Relaxed structures from a DFT study of interstitial Pd in GaSb (F-43m)

They can include metastable forms and reference structures, such as a clean host or a free molecule. Learned potentials proposed many of the starting structures, and made any amorphous part.

A periodic cell (Ga27PdSb27, charge +1, atomic moments summing to 0.6 μB), relaxed in r2SCAN+rVV10 with forces of up to 0.25 eV/Å left:
55
Lattice="9.157 0 -9.157 0 9.157 -9.157 9.157 9.157 0" pbc="T T T"
Sb 10.678 10.693 -16.788
Sb 13.689 13.731 -16.766
Sb 16.762 16.842 -16.808
Ga 15.209 12.177 -15.192
Sb 10.616 7.561 -13.805
Sb 13.695 10.616 -13.728
Sb 7.631 10.692 -13.738
Sb 10.686 13.732 -13.733
Sb 16.76 13.712 -13.705
Sb 13.748 16.805 -13.717
Ga 9.139 9.12 -12.256
Ga 9.165 3.056 -12.196
Ga 6.102 6.114 -12.193
Ga 3.059 9.171 -12.197
Ga 12.208 12.21 -12.214
Sb 10.681 4.58 -10.681
Sb 7.631 7.628 -10.681
Sb 13.713 7.604 -10.713
Sb 10.694 10.612 -10.73
Sb 4.583 10.691 -10.678
Sb 16.777 10.687 -10.691
Sb 7.654 13.723 -10.729
Sb 13.731 13.729 -10.69
Sb 10.696 16.803 -10.667
Ga 9.163 0.032 -9.168
Ga 6.101 3.059 -9.159
Ga 3.066 6.11 -9.16
Ga 9.157 6.109 -9.153
Ga 15.252 6.146 -9.171
Ga 12.219 9.143 -9.154
Ga 6.094 9.157 -9.165
Ga 9.228 12.162 -9.207
Pd 7.335 13.386 -7.931
Sb 10.703 13.716 -7.655
Sb 7.626 4.578 -7.634
Sb 4.576 7.627 -7.629
Sb 10.684 7.628 -7.628
Sb 7.635 10.622 -7.625
Sb 13.725 10.687 -7.64
Ga 9.053 15.187 -6.199
Ga 6.089 0.035 -6.094
Ga 3.058 3.058 -6.098
Ga 9.154 3.068 -6.106
Ga 6.106 6.108 -6.106
Ga 12.211 6.149 -6.073
Ga 3.007 9.125 -6.122
Ga 9.182 9.163 -6.077
Sb 4.577 4.58 -4.582
Sb 7.635 7.624 -4.579
Sb 10.694 10.691 -4.565
Ga 6.095 3.056 -3.056
Ga 3.017 6.105 -3.088
Ga 9.186 6.144 -3.049
Ga 6.114 9.145 -3.049
Ga 3.05 3.056 -0.007

A periodic cell (Ga27PdSb27), relaxed in r2SCAN+rVV10 with forces of up to 0.11 eV/Å left:
55
Lattice="9.157 0 -9.157 0 9.157 -9.157 9.157 9.157 0" pbc="T T T"
Sb 10.703 10.652 -16.811
Sb 13.706 13.756 -16.792
Sb 16.825 16.751 -16.822
Ga 9.154 12.155 -15.309
Ga 15.324 18.3 -15.32
Ga 15.219 12.257 -15.219
Sb 10.576 13.738 -13.757
Sb 13.756 16.876 -13.755
Sb 10.686 7.636 -13.728
Sb 7.631 10.673 -13.745
Sb 13.709 10.694 -13.706
Sb 16.799 13.752 -13.711
Pd 13.175 14.285 -13.173
Ga 6.139 6.134 -12.173
Ga 12.203 6.103 -12.203
Ga 9.159 9.165 -12.209
Ga 15.247 9.157 -12.219
Ga 12.172 12.195 -12.164
Sb 10.677 4.579 -10.677
Sb 13.729 7.636 -10.685
Sb 7.635 7.661 -10.657
Sb 16.818 10.646 -10.701
Sb 4.58 10.692 -10.684
Sb 10.651 10.696 -10.653
Sb 7.613 13.736 -10.68
Sb 10.723 16.752 -10.715
Sb 13.77 13.734 -10.572
Ga 9.148 6.101 -9.151
Ga 15.242 6.098 -9.163
Ga 12.208 9.165 -9.161
Ga 9.199 18.272 -9.192
Ga 6.162 2.991 -9.15
Ga 3.054 6.108 -9.121
Ga 6.096 9.18 -9.136
Ga 9.129 12.233 -9.127
Sb 7.633 4.566 -7.629
Sb 4.584 7.636 -7.616
Sb 10.652 7.662 -7.64
Sb 7.596 10.719 -7.597
Sb 13.748 10.669 -7.631
Sb 10.687 13.731 -7.611
Ga 3.069 3.045 -6.104
Ga 0.012 6.096 -6.088
Ga 6.108 6.097 -6.103
Ga 12.166 6.142 -6.135
Ga 3.065 9.156 -6.09
Ga 9.135 9.182 -6.097
Sb 4.578 4.58 -4.574
Sb 7.619 7.639 -4.58
Sb 10.687 10.691 -4.581
Ga 3.058 0.021 -3.058
Ga 6.106 3.047 -3.062
Ga 0.008 3.051 -3.056
Ga 9.123 6.115 -3.045
Ga 3.055 3.054 -0.005

A periodic cell (Ga27PdSb27), relaxed in r2SCAN+rVV10 with forces of up to 0.13 eV/Å left:
55
Lattice="9.157 0 -9.157 0 9.157 -9.157 9.157 9.157 0" pbc="T T T"
Sb 13.76 13.716 -16.795
Sb 16.818 16.753 -16.81
Sb 10.83 10.629 -16.749
Ga 6.149 9.153 -15.294
Ga 12.239 15.25 -15.275
Ga 9.21 12.204 -15.246
Sb 16.791 13.7 -13.754
Sb 13.771 16.783 -13.763
Sb 10.667 7.548 -13.705
Sb 13.737 10.642 -13.746
Sb 7.666 10.671 -13.746
Sb 10.718 13.733 -13.742
Ga 12.149 5.996 -12.155
Ga 9.161 9.13 -12.214
Ga 6.138 12.171 -12.215
Ga 12.226 12.181 -12.224
Ga 9.177 15.237 -12.213
Ga 15.283 15.246 -12.233
Ga 12.241 18.298 -12.233
Sb 16.741 10.606 -10.821
Sb 13.694 7.548 -10.674
Sb 7.64 7.611 -10.691
Sb 4.616 10.648 -10.696
Sb 10.699 10.655 -10.7
Sb 7.651 13.711 -10.694
Sb 13.748 13.726 -10.715
Sb 10.719 16.768 -10.71
Sb 10.627 4.48 -10.632
Ga 12.212 9.129 -9.159
Ga 3.109 12.169 -9.158
Ga 9.173 12.174 -9.173
Ga 15.241 12.193 -9.197
Ga 6.129 15.23 -9.162
Ga 12.221 15.229 -9.17
Ga 9.196 18.256 -9.185
Ga 9.149 6.095 -9.143
Ga 6.115 9.113 -9.149
Pd 8.335 2.175 -8.338
Sb 13.743 10.659 -7.656
Sb 7.6 4.656 -7.596
Sb 4.584 7.582 -7.626
Sb 10.691 7.611 -7.636
Sb 7.644 10.651 -7.643
Sb 10.695 13.703 -7.647
Ga 9.149 9.113 -6.11
Ga 6.112 12.166 -6.119
Ga 12.207 12.155 -6.13
Ga 9.157 15.21 -6.124
Ga 6.033 6.063 -6.028
Ga 3.074 9.039 -6.036
Sb 7.626 7.581 -4.582
Sb 10.69 10.64 -4.603
Sb 4.535 4.503 -4.542
Ga 6.026 9.038 -3.083
Ga 9.147 12.151 -3.092

A periodic cell (Ga27PdSb27, charge +2), relaxed in r2SCAN+rVV10 with forces of up to 0.11 eV/Å left:
55
Lattice="9.157 0 -9.157 0 9.157 -9.157 9.157 9.157 0" pbc="T T T"
Ga 12.208 12.202 -18.294
Ga 15.268 15.275 -18.288
Sb 10.688 10.675 -16.754
Sb 13.766 13.67 -16.763
Sb 16.787 16.778 -16.764
Ga 12.268 15.276 -15.29
Ga 9.165 6.127 -15.233
Ga 12.208 9.158 -15.235
Ga 15.298 12.198 -15.211
Sb 10.694 7.62 -13.704
Sb 7.641 10.677 -13.706
Sb 13.743 10.662 -13.717
Sb 10.683 13.627 -13.713
Sb 16.813 13.729 -13.71
Sb 13.86 16.771 -13.732
Pd 11.304 16.159 -13.09
Ga 9.166 3.067 -12.183
Ga 6.146 6.096 -12.163
Ga 12.211 6.098 -12.185
Ga 15.245 9.142 -12.196
Ga 3.064 9.199 -12.174
Ga 9.162 9.156 -12.192
Ga 6.103 12.203 -12.187
Ga 12.223 12.184 -12.173
Ga 9.105 15.279 -12.134
Sb 10.693 4.558 -10.655
Sb 13.738 7.602 -10.662
Sb 10.681 10.656 -10.656
Sb 16.749 10.695 -10.699
Sb 13.712 13.745 -10.684
Sb 7.655 7.618 -10.65
Sb 4.602 10.64 -10.635
Sb 7.636 13.671 -10.63
Sb 10.662 16.768 -10.532
Ga 12.204 9.14 -9.153
Ga 15.234 12.237 -9.165
Ga 9.099 0.099 -9.125
Ga 3.077 6.096 -9.092
Ga 9.17 6.103 -9.137
Ga 6.136 9.147 -9.107
Ga 9.189 12.196 -9.102
Sb 7.604 4.58 -7.637
Sb 4.591 7.621 -7.588
Sb 10.696 7.606 -7.617
Sb 7.665 10.646 -7.577
Sb 13.698 10.696 -7.649
Sb 10.688 13.727 -7.583
Ga 6.112 0.101 -6.14
Ga 3.06 3.069 -6.072
Ga 9.11 3.067 -6.13
Ga 6.103 6.104 -6.074
Ga 9.2 9.131 -6.043
Sb 7.621 7.609 -4.55
Sb 4.588 4.563 -4.545
Sb 10.699 10.684 -4.543

A periodic cell (Ga27PdSb27, charge +2), relaxed in r2SCAN+rVV10:
55
Lattice="9.157 0 -9.157 0 9.157 -9.157 9.157 9.157 0" pbc="T T T"
Sb 13.725 13.715 -16.831
Sb 16.779 16.767 -16.797
Sb 10.712 10.701 -16.744
Ga 9.2 12.257 -15.219
Sb 13.778 16.769 -13.898
Sb 13.726 10.646 -13.759
Sb 16.77 13.655 -13.775
Sb 10.674 7.587 -13.746
Sb 7.678 10.701 -13.701
Sb 10.727 13.768 -13.696
Ga 15.299 15.279 -12.285
Ga 9.165 9.12 -12.215
Ga 12.19 12.159 -12.23
Pd 12.988 16.041 -11.43
Sb 10.669 4.548 -10.703
Sb 7.625 7.598 -10.703
Sb 13.714 7.608 -10.706
Sb 10.66 10.646 -10.692
Sb 4.559 10.664 -10.696
Sb 16.757 10.674 -10.709
Sb 13.727 13.607 -10.687
Sb 7.59 13.71 -10.695
Sb 10.523 16.767 -10.645
Ga 9.15 6.094 -9.185
Ga 15.245 6.116 -9.178
Ga 6.064 9.119 -9.198
Ga 12.202 9.146 -9.181
Ga 9.112 12.184 -9.196
Ga 9.121 0.123 -9.091
Ga 6.157 3.066 -9.104
Ga 12.133 15.28 -9.116
Sb 10.664 7.613 -7.669
Sb 7.595 10.636 -7.668
Sb 13.712 10.676 -7.658
Sb 7.663 4.582 -7.601
Sb 4.56 7.598 -7.633
Sb 10.644 13.657 -7.643
Ga 12.191 6.094 -6.171
Ga 6.065 12.183 -6.153
Ga 6.175 0.127 -6.14
Ga 6.077 6.091 -6.113
Ga 3.046 9.123 -6.1
Ga 9.121 9.13 -6.144
Ga 12.195 12.187 -6.102
Ga 9.141 15.259 -6.118
Sb 4.559 4.546 -4.593
Sb 7.598 7.609 -4.602
Sb 10.657 10.608 -4.601
Ga 3.047 0.016 -3.062
Ga 6.08 3.047 -3.066
Ga 3.042 6.08 -3.065
Ga 9.095 6.089 -3.074
Ga 6.083 9.141 -3.066
Ga 9.157 12.189 -3.062
Ga 3.037 3.05 -0.022

A periodic cell (Ga64PdSb64, charge +2), relaxed in r2SCAN+rVV10:
129
Lattice="-12.2093 0 12.2093 0 12.2093 12.2093 -12.2093 12.2093 0" pbc="T T T"
Ga -9.163 9.162 0.036
Ga -6.108 3.082 3.027
Ga -3.055 0.018 3.053
Ga -0.009 3.064 3.058
Ga -9.155 6.103 3.062
Ga -12.21 9.173 3.053
Ga -9.163 12.212 3.052
Sb -4.582 4.579 4.575
Sb -7.63 7.631 4.579
Sb -10.683 10.684 4.581
Sb -13.735 13.735 4.581
Ga -6.089 0.114 6.03
Ga -9.173 3.084 6.099
Ga -3.048 3.065 6.1
Ga -12.219 6.134 6.099
Ga -6.105 6.112 6.102
Ga -15.267 9.173 6.108
Ga -9.155 9.162 6.104
Ga -3.076 9.176 6.101
Ga -12.211 12.213 6.105
Ga -9.164 15.27 6.105
Sb -7.635 4.583 7.628
Sb -10.686 7.639 7.63
Sb -4.585 7.635 7.629
Sb -13.735 10.684 7.631
Sb -7.635 10.687 7.629
Sb -10.686 13.737 7.629
Sb -16.78 13.753 7.634
Sb -13.738 16.788 7.626
Ga -12.217 3.082 9.144
Ga -3.062 6.107 9.142
Ga -3.078 12.215 9.136
Ga -9.161 0.056 9.157
Ga -6.112 3.065 9.152
Ga -15.256 6.103 9.16
Ga -9.162 6.114 9.152
Ga -18.284 9.16 9.158
Ga -12.212 9.163 9.16
Ga -6.112 9.164 9.153
Ga -0.055 9.173 9.186
Ga -15.265 12.211 9.154
Ga -9.16 12.215 9.154
Ga -12.211 15.268 9.152
Ga -6.104 15.257 9.165
Ga -9.158 18.289 9.159
Sb -10.686 4.583 10.679
Sb -13.737 7.631 10.684
Sb -7.638 7.635 10.678
Sb -16.777 10.681 10.689
Sb -10.685 10.687 10.68
Sb -4.583 10.684 10.677
Sb -19.837 13.725 10.689
Sb -13.745 13.742 10.677
Sb -7.631 13.727 10.685
Sb -16.796 16.793 10.682
Sb -10.684 16.77 10.692
Sb -13.743 19.811 10.693
Ga -12.288 0.115 12.23
Ga -15.289 3.083 12.208
Ga -9.164 3.066 12.205
Ga -12.214 6.111 12.209
Ga -6.111 6.12 12.204
Ga -15.258 9.162 12.214
Ga -9.162 9.164 12.204
Ga -3.054 9.177 12.204
Ga -18.313 12.203 12.213
Ga -12.216 12.22 12.197
Ga -6.103 12.212 12.21
Ga -15.268 15.274 12.206
Ga -9.152 15.258 12.212
Ga -12.195 18.315 12.217
Sb -13.741 4.579 13.733
Sb -16.807 7.633 13.719
Sb -10.687 7.633 13.729
Sb -19.837 10.681 13.748
Sb -13.741 10.696 13.727
Sb -7.637 10.686 13.732
Sb -16.793 13.737 13.731
Sb -10.699 13.744 13.725
Sb -4.581 13.736 13.734
Sb -22.891 13.754 13.746
Sb -19.842 16.792 13.73
Sb -13.741 16.791 13.733
Sb -7.637 16.807 13.717
Sb -16.792 19.844 13.733
Sb -13.74 22.898 13.734
Sb -10.685 19.831 13.757
Ga -15.285 6.11 15.24
Ga -12.213 9.175 15.239
Ga -9.18 12.215 15.237
Ga -9.173 6.105 15.252
Ga -18.311 9.163 15.266
Ga -6.114 9.176 15.262
Ga -15.266 12.222 15.26
Ga -18.318 15.273 15.257
Ga -12.218 15.271 15.261
Ga -15.268 18.325 15.258
Sb -13.777 7.664 16.748
Sb -7.672 13.776 16.741
Sb -16.799 10.696 16.783
Sb -10.689 10.685 16.768
Sb -19.849 13.744 16.779
Sb -13.733 13.732 16.791
Sb -22.9 16.787 16.785
Sb -16.791 16.791 16.784
Sb -10.702 16.801 16.785
Sb -19.834 19.808 16.782
Sb -13.748 19.855 16.779
Sb -16.793 22.898 16.786
Ga -12.285 6.11 18.239
Ga -9.13 9.172 18.261
Ga -18.329 12.222 18.309
Ga -12.203 12.208 18.321
Ga -15.264 15.27 18.308
Ga -18.309 18.314 18.33
Sb -13.757 10.685 19.834
Sb -16.8 13.744 19.826
Sb -10.693 13.758 19.832
Sb -19.833 16.771 19.843
Sb -13.739 16.799 19.825
Sb -22.918 19.729 19.817
Sb -16.773 19.832 19.842
Sb -19.709 22.909 19.796
Pd -22.241 22.256 20.495
Sb -13.785 13.776 22.855
Sb -16.81 16.808 22.889
Sb -19.881 19.874 22.859
Sb -22.94 22.912 23.027
Ga -18.351 18.356 24.385

A periodic cell (Ga64PdSb64, charge +1, atomic moments summing to 0.6 μB), relaxed in r2SCAN+rVV10:
129
Lattice="-12.2093 0 12.2093 0 12.2093 12.2093 -12.2093 12.2093 0" pbc="T T T"
Ga -0.066 0.085 0.021
Ga -9.152 9.155 0.033
Ga -3.062 0.014 3.047
Ga -0.01 3.063 3.052
Ga -9.155 6.104 3.065
Ga -12.209 9.171 3.051
Ga -6.101 9.156 3.066
Ga -9.166 12.21 3.052
Sb -4.585 4.582 4.572
Sb -7.631 7.631 4.586
Sb -10.684 10.686 4.583
Sb -13.741 13.738 4.575
Ga -6.089 0.084 6.044
Ga -0.059 6.098 6.047
Ga -9.167 3.077 6.103
Ga -3.055 3.062 6.097
Ga -12.215 6.122 6.1
Ga -6.104 6.107 6.107
Ga -15.267 9.171 6.108
Ga -9.159 9.161 6.106
Ga -3.067 9.164 6.105
Ga -12.213 12.215 6.103
Ga -6.114 12.214 6.102
Ga -9.163 15.266 6.107
Sb -7.632 4.581 7.633
Sb -10.685 7.635 7.63
Sb -4.581 7.633 7.632
Sb -13.732 10.686 7.63
Sb -7.633 10.686 7.63
Sb -16.783 13.749 7.632
Sb -10.684 13.734 7.631
Sb -13.741 16.785 7.629
Ga -12.213 3.077 9.15
Ga -3.076 12.213 9.148
Ga -9.136 0.047 9.183
Ga -6.103 3.059 9.159
Ga -15.252 6.104 9.16
Ga -9.16 6.11 9.156
Ga -3.057 6.103 9.153
Ga -18.285 9.155 9.165
Ga -12.209 9.161 9.156
Ga -6.108 9.16 9.156
Ga -15.264 12.209 9.15
Ga -9.158 12.21 9.157
Ga -12.208 15.265 9.152
Ga -6.104 15.254 9.161
Ga -9.149 18.293 9.166
Ga -12.256 21.36 9.2
Sb -10.682 4.581 10.684
Sb -13.73 7.63 10.683
Sb -7.633 7.633 10.681
Sb -16.773 10.679 10.694
Sb -10.685 10.685 10.682
Sb -4.582 10.682 10.682
Sb -19.815 13.733 10.712
Sb -13.74 13.738 10.675
Sb -7.629 13.728 10.685
Sb -16.788 16.789 10.69
Sb -10.678 16.773 10.692
Sb -13.738 19.805 10.708
Ga -9.157 3.06 12.213
Ga -12.209 6.107 12.211
Ga -6.106 6.112 12.209
Ga -15.25 9.156 12.213
Ga -9.16 9.16 12.206
Ga -3.053 9.162 12.209
Ga -18.293 12.196 12.234
Ga -12.213 12.214 12.201
Ga -6.104 12.208 12.21
Ga -15.257 15.263 12.212
Ga -9.153 15.253 12.211
Ga -12.189 18.299 12.23
Sb -13.744 4.582 13.731
Sb -16.805 7.642 13.72
Sb -10.683 7.633 13.734
Sb -13.733 10.688 13.732
Sb -7.633 10.682 13.732
Sb -10.692 13.739 13.727
Sb -4.586 13.745 13.73
Sb -22.895 13.751 13.744
Sb -19.835 16.789 13.737
Sb -13.731 16.778 13.749
Sb -7.642 16.805 13.72
Sb -16.785 19.837 13.739
Sb -13.745 22.897 13.738
Sb -19.832 10.678 13.755
Sb -16.773 13.736 13.751
Sb -10.679 19.834 13.755
Ga -15.284 6.11 15.24
Ga -12.21 9.164 15.248
Ga -9.167 12.213 15.239
Ga -6.113 15.286 15.241
Ga -9.163 6.104 15.258
Ga -6.106 9.163 15.261
Ga -15.246 12.207 15.278
Ga -12.207 15.25 15.277
Ga -18.313 15.263 15.267
Ga -15.257 18.316 15.266
Sb -13.766 7.651 16.759
Sb -16.793 10.689 16.792
Sb -10.67 10.677 16.769
Sb -19.85 13.738 16.785
Sb -13.711 13.712 16.813
Sb -7.662 13.767 16.757
Sb -22.896 16.786 16.783
Sb -16.775 16.778 16.792
Sb -10.694 16.798 16.79
Sb -19.816 19.806 16.785
Sb -13.742 19.856 16.784
Sb -16.791 22.897 16.782
Ga -12.177 12.18 18.348
Ga -15.247 15.25 18.317
Ga -18.295 18.299 18.333
Ga -21.326 21.359 18.268
Sb -16.797 13.739 19.833
Sb -19.833 16.774 19.847
Sb -13.735 16.798 19.831
Sb -22.91 19.73 19.821
Sb -16.772 19.834 19.846
Sb -19.724 22.915 19.812
Sb -13.756 10.677 19.855
Sb -10.674 13.756 19.851
Pd -22.298 22.294 20.443
Sb -13.769 13.767 22.863
Sb -16.806 16.806 22.883
Sb -19.859 19.865 22.876
Sb -22.924 22.918 23.016
Ga -15.285 15.286 24.412
Ga -18.336 18.338 24.399

A periodic cell (Ga27PdSb27, charge +2), relaxed in r2SCAN+rVV10 with forces of up to 0.13 eV/Å left:
55
Lattice="9.157 0 -9.157 0 9.157 -9.157 9.157 9.157 0" pbc="T T T"
Sb 10.686 10.634 -16.822
Sb 13.767 13.65 -16.809
Sb 16.785 16.751 -16.822
Ga 9.156 12.165 -15.3
Ga 12.245 15.198 -15.281
Sb 10.684 7.576 -13.776
Sb 7.639 10.632 -13.772
Sb 13.712 10.622 -13.778
Sb 10.687 13.672 -13.781
Sb 16.786 13.717 -13.779
Sb 13.747 16.748 -13.784
Ga 9.159 9.11 -12.252
Ga 6.11 12.164 -12.254
Ga 12.191 12.153 -12.256
Ga 15.253 15.243 -12.252
Ga 15.193 9.119 -12.211
Ga 9.172 15.187 -12.227
Ga 12.241 18.268 -12.229
Sb 13.696 13.71 -10.762
Sb 10.697 4.49 -10.717
Sb 13.73 7.52 -10.704
Sb 7.639 7.572 -10.729
Sb 4.6 10.627 -10.717
Sb 10.686 10.614 -10.725
Sb 7.63 13.661 -10.714
Sb 10.664 16.753 -10.744
Sb 16.744 10.622 -10.619
Ga 9.152 6.048 -9.215
Ga 6.117 9.109 -9.202
Ga 12.223 9.125 -9.199
Ga 9.158 12.147 -9.209
Ga 3.076 12.156 -9.183
Ga 15.208 12.266 -9.192
Ga 6.131 15.203 -9.172
Ga 12.186 15.244 -9.222
Ga 9.172 18.273 -9.178
Sb 7.638 4.53 -7.667
Sb 10.721 7.514 -7.689
Sb 4.558 7.589 -7.695
Sb 7.65 10.609 -7.686
Sb 13.733 10.638 -7.678
Sb 10.649 13.711 -7.707
Ga 6.072 6.075 -6.187
Ga 9.233 9.105 -6.207
Ga 12.221 12.266 -6.199
Ga 9.155 15.246 -6.152
Ga 3.042 9.114 -6.149
Ga 15.266 9.139 -6.144
Ga 6.149 12.131 -6.114
Sb 10.802 10.626 -4.652
Sb 4.592 4.532 -4.617
Sb 7.639 7.48 -4.617
Pd 8.211 10.062 -4.056
Ga 3.041 6.052 -3.107
Ga 9.146 12.222 -3.097

A periodic cell (Ga64PdSb64), relaxed in r2SCAN+rVV10:
129
Lattice="-12.2093 0 12.2093 0 12.2093 12.2093 -12.2093 12.2093 0" pbc="T T T"
Ga -6.048 6.043 0.016
Ga -9.16 9.16 0.031
Ga -9.15 6.103 3.05
Ga -6.105 9.148 3.049
Ga -12.205 15.238 3.032
Ga -12.212 9.155 3.062
Ga -9.156 12.213 3.064
Sb -4.574 4.575 4.572
Sb -7.629 7.629 4.58
Sb -10.683 10.685 4.583
Sb -13.734 13.731 4.571
Ga -6.046 0.004 6.046
Ga -0.015 6.046 6.049
Ga -12.2 6.097 6.101
Ga -6.101 6.098 6.101
Ga -15.246 9.146 6.106
Ga -3.05 9.15 6.106
Ga -9.156 9.154 6.105
Ga -12.209 12.209 6.106
Ga -6.101 12.201 6.101
Ga -9.151 15.25 6.106
Ga -15.259 15.254 6.099
Sb -7.629 4.578 7.629
Sb -10.682 7.629 7.63
Sb -4.581 7.629 7.629
Sb -13.733 10.683 7.63
Sb -7.63 10.683 7.63
Sb -16.78 13.734 7.625
Sb -10.683 13.737 7.632
Sb -13.74 16.781 7.626
Ga -9.158 0.018 9.158
Ga -6.107 3.042 9.15
Ga -12.211 3.054 9.156
Ga -15.248 6.098 9.152
Ga -9.156 6.101 9.156
Ga -3.051 6.104 9.151
Ga -18.277 9.182 9.191
Ga -12.209 9.153 9.157
Ga -6.105 9.154 9.156
Ga -0.033 9.163 9.163
Ga -15.256 12.211 9.155
Ga -9.157 12.207 9.157
Ga -3.064 12.214 9.156
Ga -6.106 15.25 9.15
Ga -12.212 15.261 9.156
Ga -9.191 18.282 9.192
Sb -10.685 4.58 10.683
Sb -13.736 7.629 10.683
Sb -7.63 7.63 10.682
Sb -16.78 10.71 10.707
Sb -10.683 10.682 10.682
Sb -4.583 10.686 10.683
Sb -19.846 13.744 10.69
Sb -13.735 13.739 10.686
Sb -7.632 13.738 10.683
Sb -16.786 16.783 10.671
Sb -10.712 16.79 10.71
Sb -13.753 19.846 10.692
Ga -9.157 3.056 12.211
Ga -12.21 6.103 12.209
Ga -6.102 6.097 12.2
Ga -15.262 9.153 12.212
Ga -9.158 9.153 12.209
Ga -3.066 9.156 12.213
Ga -18.326 12.223 12.226
Ga -12.211 12.206 12.211
Ga -6.107 12.209 12.208
Ga -3.03 15.237 12.205
Ga -15.267 15.262 12.213
Ga -9.158 15.262 12.211
Ga -12.233 18.328 12.232
Sb -13.733 4.572 13.733
Sb -16.781 7.625 13.738
Sb -10.684 7.63 13.735
Sb -13.738 10.684 13.737
Sb -7.631 10.683 13.733
Sb -22.884 13.718 13.72
Sb -16.794 13.749 13.749
Sb -10.687 13.739 13.735
Sb -4.571 13.729 13.732
Sb -19.836 16.788 13.73
Sb -7.625 16.779 13.739
Sb -16.792 19.833 13.731
Sb -13.715 22.882 13.715
Sb -19.845 10.692 13.752
Sb -13.754 16.791 13.752
Sb -10.691 19.844 13.75
Ga -9.154 6.099 15.248
Ga -6.108 9.147 15.247
Ga -15.238 24.407 15.238
Ga -15.256 6.1 15.259
Ga -12.213 9.153 15.259
Ga -15.266 12.21 15.263
Ga -9.157 12.211 15.255
Ga -18.316 15.277 15.278
Ga -12.213 15.263 15.265
Ga -6.1 15.251 15.258
Ga -15.281 18.316 15.281
Sb -13.737 7.628 16.783
Sb -16.785 10.673 16.784
Sb -10.71 10.711 16.779
Sb -19.835 13.734 16.791
Sb -7.627 13.732 16.78
Sb -13.752 13.75 16.79
Sb -22.877 16.76 16.762
Sb -16.819 16.818 16.818
Sb -10.671 16.783 16.785
Sb -13.73 19.833 16.79
Sb -19.859 19.855 16.77
Sb -16.758 22.868 16.759
Ga -9.196 9.184 18.276
Ga -12.23 12.225 18.323
Ga -15.28 15.278 18.315
Ga -9.151 15.251 18.316
Ga -18.355 18.351 18.353
Sb -13.752 10.693 19.845
Sb -16.792 13.734 19.834
Sb -10.689 13.741 19.846
Sb -13.729 16.788 19.835
Sb -23.008 19.83 19.814
Sb -19.82 22.991 19.815
Sb -19.859 16.774 19.859
Sb -16.769 19.854 19.857
Pd -20.404 20.388 20.403
Sb -13.718 13.716 22.885
Sb -16.76 16.758 22.878
Sb -22.868 22.867 22.87
Sb -19.812 19.825 23.008
Ga -24.39 24.391 24.392

A periodic cell (Ga27PdSb27), relaxed in r2SCAN+rVV10 with forces of up to 0.18 eV/Å left:
55
Lattice="9.157 0 -9.157 0 9.157 -9.157 9.157 9.157 0" pbc="T T T"
Sb 10.722 10.598 -16.842
Sb 13.731 13.696 -16.844
Sb 16.842 16.699 -16.849
Ga 9.195 12.109 -15.323
Ga 15.357 18.249 -15.333
Ga 15.207 12.197 -15.229
Sb 10.695 7.564 -13.765
Sb 7.674 10.622 -13.768
Sb 10.643 13.673 -13.779
Sb 13.805 16.813 -13.77
Sb 13.719 10.604 -13.732
Sb 16.823 13.685 -13.738
Pd 13.31 14.175 -13.25
Ga 6.198 6.082 -12.178
Ga 9.197 9.108 -12.231
Ga 6.138 12.144 -12.246
Ga 12.205 12.124 -12.174
Ga 9.176 15.203 -12.233
Ga 12.251 18.266 -12.237
Sb 10.702 4.518 -10.722
Sb 7.683 7.61 -10.668
Sb 13.752 7.574 -10.711
Sb 4.613 10.63 -10.712
Sb 10.675 10.635 -10.661
Sb 16.836 10.59 -10.731
Sb 7.655 13.674 -10.714
Sb 10.75 16.699 -10.735
Sb 13.805 13.67 -10.601
Ga 9.199 6.04 -9.174
Ga 6.126 9.116 -9.156
Ga 12.242 9.107 -9.178
Ga 3.075 12.144 -9.205
Ga 15.352 12.096 -9.168
Ga 6.125 15.192 -9.202
Ga 12.24 15.196 -9.154
Ga 9.217 18.216 -9.22
Ga 9.142 12.161 -9.138
Sb 7.676 4.513 -7.656
Sb 10.691 7.605 -7.657
Sb 13.787 10.614 -7.655
Sb 4.608 7.569 -7.643
Sb 7.605 10.657 -7.605
Sb 10.716 13.665 -7.644
Ga 12.22 6.086 -6.159
Ga 6.143 6.034 -6.131
Ga 3.071 9.079 -6.131
Ga 9.165 9.12 -6.123
Ga 12.258 12.139 -6.13
Ga 9.183 15.178 -6.13
Sb 4.609 4.521 -4.604
Sb 7.657 7.57 -4.605
Sb 10.723 10.624 -4.607
Ga 3.075 6.046 -3.083
Ga 6.124 9.083 -3.089
Ga 9.192 12.136 -3.091
